Computed values

Compound & Symmetry & measured & Theory & Result \\
\hline
Y3Co2Ga3 & Cmcm & - & r2SCAN meta-GGA & occupation n_4p per Ga atom 2.5; gallium 4p band centre (filled states only, Fermi level at zero) -2.17 eV \\
NaCeON & R-3m & - & r2SCAN meta-GGA & energy above the convex hull 90 meV atom⁻¹; cohesive energy 5.07 eV per atom; crystallographic density Dx 5.60 g/cm3 \\
Ru3PtAl4 & Pmmm & - & r2SCAN meta-GGA & plasma energy 5.49 eV; root-mean-square Fermi velocity 5.52 ×10⁵ m/s; product of resistivity and mean free path 11.2 ×10⁻¹⁶ Ω m²; ωp,min 5.07 eV; Drude plasma energy (maximum over directions) 5.81 eV; resistivity scaling figure of merit ρλ for the best axis 9.71 ×10⁻¹⁶ Ω m² \\
RhPd15Cu4 & P4/mmm & - & r2SCAN meta-GGA & occupation n_4d per Rh atom 8.2; rhodium 4d band centre (filled states only, Fermi level at zero) -2.49 eV; occupation n_4d per Pd atom 9.3; palladium 4d band centre (filled states only, Fermi level at zero) -2.71 eV; occupation n_3d per Cu atom 9.8; copper 3d band centre (filled states only, Fermi level at zero) -2.03 eV \\
RbOH & P21/m & - & r2SCAN meta-GGA & elastic modulus c44 3.4 GPa; elastic modulus c55 7.2 GPa; elastic modulus c66 21.3 GPa; elastic modulus c15 -0.3 GPa; elastic modulus c25 -2.4 GPa; elastic modulus c35 0.1 GPa \\
Mg3Pd7As4 & C2/m & - & r2SCAN meta-GGA & cell volume per atom 16.6 Å³ per atom \\
MoO2 & Fm-3m & MoO2 (P21/c): volume 10.83 Å³/atom (diffraction) & r²SCAN+U & cell volume per atom 10.0 Å³ per atom \\
Y3RhAg & C2/m & - & r2SCAN meta-GGA & mean atoms-in-molecules (AIM) charge on Y 1.38 e; mean atoms-in-molecules (AIM) charge on Rh -2.41 e; mean atoms-in-molecules (AIM) charge on Ag -1.74 e \\
CaY3Mg8 & P3m1 & - & r2SCAN meta-GGA & EFG tensor eigenvalue Vzz for Ca 0.02 ×10²¹ V/m² \\
RbLuGeS3 & P21/m & - & r²SCAN+rVV10 & electron DOS mass mde 1.9 m₀; CB effective density of states at room temperature 6.6e+19 cm^-3; ΔE to next CB 0.80 eV; hole effective mass 0.99 m₀; DOS effective mass m*_DOS (holes) 3.8 m₀; 300 K effective density of valence-band states NV 1.9e+20 cm^-3 \\
La2Pd4Au2Ge & I4/mmm & - & r2SCAN meta-GGA & ΔHf -0.72 eV per atom \\
BaBi2O6 & Fddd & - & r²SCAN shifted to the HSE06 gap & refractive index n (λ → ∞) 2.01; ε∞ 4.06; refractive index at 589 nm 2.11; zero-frequency electronic birefringence Δn(0) 0.028; Δn(589 nm) 0.031; direct absorption onset at α = 1 μm⁻¹ 3.07 eV \\